DFT results

[DFT (PBEsol)] Mo3Co2NiSi3 (P3m1), (11-20) surface, 7.6 Å film: calculated band gap = 0.0 eV
[SG4] BiHf₄AsP₂ (P6̄m2), (112̄0) face, 9.3-Å-thick slab: density of states within about 0.2 eV of the Fermi level = 0.418 states/eV per atom
[r2SCAN meta-GGA] GaCoCr₂O₆ (R3), point defect Cd_Co, site fraction 1/4: mean distance from the doped site to its 6 nearest neighbours = 2.245 Å
[HSE06 hybrid DFT] Sn₃Ge₅Se₂Te₆ (Cm), point defect I_Te (site 1 of 6), site fraction 1/18: calculated widest gap near the Fermi level = 0.558 eV, calculated gap between filled and empty levels = 0.000 eV
[DFT (PBEsol)] Zn₃MgS₂Se₂ (P3m1), point defect As_S (site 2 of 4), site fraction 1/12: substitution energy = 2.3 eV
[DFT (PBEsol)] AlZn₂Y₄Mg (R3̄m), (101̄0) face, 7.3-Å-thick slab: surface energy = 1.3 J/m2
[PBEsol+DMFT] rhombohedral NiLaO₃: largest lasting moment of a d shell in the paramagnet = 0.572 μB, largest instantaneous moment of a d shell = 1.355 μB
[r2SCAN meta-GGA] Mg3Cd3La8Ge2 (I4/mmm): density of states within about 0.4 eV of the Fermi level = 0.889 states/eV per atom, energy of mixing from Mg3La4Ge and Cd3La4Ge in the P4/mmm structure = 4.620 meV/atom
[r2SCAN meta-GGA] PtCoFe (I4mm), (100) face, 5.3-Å-thick slab: magnetic moment = 1.8 μB/atom
[r2SCAN meta-GGA] PbF₃ (Fm3̄m), (001) face, 13.5-Å-thick slab: electron affinity = 6.2 eV
[DFT-LDA] TaLiO₃ (P1̄), point defect S_O (site 2 of 3), site fraction 1/18: calculated widest gap near the Fermi level = 3.301 eV, calculated gap between filled and empty levels = 3.301 eV [observed: undoped TaLiO3 (R3c): band gap 4.53 eV (powder, diffuse reflectance)]
[vdW-DF2] PdNb₂ (Fmmm), (100) face, 5.4-Å-thick slab: density of states within about 0.2 eV of the Fermi level = 0.845 states/eV per atom
[DFT-LDA] GaMo₂TiC₂ (P6₃/mmc), point defect Ga_Ti⁰, relative to the pure elements, supercell of 48 atoms (remark: doubtful: it includes the strain energy of another functional's geometry): formation energy = 5.4 eV
[r2SCAN meta-GGA] AlCo₃Rh₃Nb (Amm2): density of states within about 0.4 eV of the Fermi level = 0.979 states/eV per atom
[HSE06 hybrid DFT] ZnSiO₃ (Ibam), point defect Sn_Si, site fraction 1/12: calculated widest gap near the Fermi level = 4.902 eV, calculated gap between filled and empty levels = 4.902 eV
[r2SCAN meta-GGA] Sn₃GaAg₄Sr₂ (C222), point defect Sb_Sn (4-fold site), site fraction 1/9: density of states within about 0.4 eV of the Fermi level = 0.419 states/eV per atom